SCAN run on tetragonal Ir6RuHf (P4/mmm, #123) finished: E_f = -0.44 eV/atom
r2SCAN+D3(BJ) run on orthorhombic CuSiO3 (copper metasilicate) (Pmma, #51) (remark: not the ground state) finished: lattice parameter a = 8.598 angstrom, b-axis lattice constant = 2.829 angstrom, unit cell dimension c = 4.622 angstrom, mass per unit volume = 4.124 g/cm³, mean distance to the closest neighbouring atom = 1.683 angstrom, minimum first-shell distance around Si = 1.615 angstrom [observed: a = 8.774, b = 2.833, c = 4.636 Å (orthorhombic, CuGeO3 type, powder, standard setting, X-ray diffraction, on the paper's own axes)]
DFT (r2SCAN) run on tetragonal Pt2Ti2GeSi (P-4m2, #115) finished: lattice parameter a = 4.177 angstrom, unit cell dimension c = 5.915 angstrom, mass per unit volume = 9.440 g/cm³, mean distance to the closest neighbouring atom = 2.551 angstrom, minimum first-shell distance around Ge = 2.583 angstrom, maximum distance from Ge to its first-shell neighbors = 2.583 angstrom
hybrid DFT (HSE06) run on tetragonal GaK2H5 (P4/mmm, #123) finished: computed direct gap E_g,dir = 2.526 eV, hole eff. mass (directional harmonic avg.) = 0.733 m_e
HSE12s run on cubic RuIr3 (Pm-3m, #221) finished: cell volume per atom = 13.7 Å3/atom
HSE12s run on cubic Fe3Al (triiron aluminide) (Fm-3m, #225), -1% isotropic strain within the (001) plane (remark: doubtful: the cells may be in different spin or electronic states, so their differences needn't come from the stated change) finished: near-Fermi-level density of states (DOS, window half-width ≈ 0.2 eV) = 0.192 states/eV per atom, electron spin polarization in an energy window around E_F = 11.83 %, largest single-site spin moment (m_max) = 3.383 μB, E_strain = 0.650 meV per atom, mean in-plane stress σ_∥ (positive = tensile) = -0.921 GPa [observed: unstrained Fe3Al (Fm-3m): ordered moment = 1.46 μB (for Fe, Fe II site, average)]
PET-OMAD-S (machine-learned potential) run on tetragonal Ir2LaBaGe2 (P4mm, #99) finished: E_f = -0.67 eV/atom
r2SCAN0+SOC run on monoclinic Sn2CaK2S4 (C2/m, #12), +1.2% isotropic strain within the (100) plane finished: computed direct gap E_g,dir = 2.396 eV
DFT (PBEsol) run on orthorhombic SbNbO4 (Cmc21, #36), +1.6% isotropic strain within the (001) plane (remark: without LO-TO splitting) finished: highest optical phonon frequency at Γ = 860 cm-1
vdW-DF-C09 run on trigonal V2TiZr3C6 (P3m1, #156) finished: near-Fermi-level density of states (DOS, window half-width ≈ 0.4 eV) = 0.355 states/eV per atom
DFT (r2SCAN) run on hexagonal VRbI3 (P63/mmc, #194), using the CsVI3 cell parameters finished: total magnetic moment per atom = 0.60 μB/atom
vdW-DF-cx run on cubic ZrYF6 (Fm-3m, #225), uniaxial [110] strain of +1.5% finished: cell volume per atom = 19.5 Å3/atom